LaV15F48 (P-1) was studied in r2SCAN+U, where its calculated energy gap equals 1.23 eV.
AgAlO2 (P63/mmc) was studied in HSE06 hybrid DFT, where its calculated energy gap equals 2.88 eV. In experiments on AgAlO2 (Pna21), the band gap is 2.95 eV (powder).
Within HSE06 hybrid DFT, orthorhombic Ba3Pb2O3 (Cmcm, orthorhombic) is found to have a calculated energy gap of 0.00 eV.
KSc2Zr2C3F2 (R-3m) was studied in r2SCAN+rVV10, where its calculated energy gap equals 0.00 eV.